Simulation summary

Ge2As2Te5 in P-3m1 by rVV10 -> lowest Γ-point phonon frequency excluding acoustic modes (imaginary reported as negative) -76.28 cm^-1
pyrite-type SiP2 in Pa-3 by PET-OMAD-S (machine-learned potential) -> Hill-averaged shear modulus GH 71.02 GPa, VRH-averaged elastic modulus E 176.8 GPa, elastic tensor component C11 205.1 GPa, elastic tensor component C12 70.33 GPa, elastic tensor component C44 73.55 GPa, isotropic Poisson ratio (VRH) 0.244
ordered AlTe0.5Se0.5, nanosheet by HSE06@PBE -> calculated band gap 2.32 eV
TiAg in P4/nmm by r²SCAN+rVV10 -> cell volume per atom 16.6 Å3/atom [measured: TiAg (P4/mmm): volume 17.17 Å³/atom (diffraction)]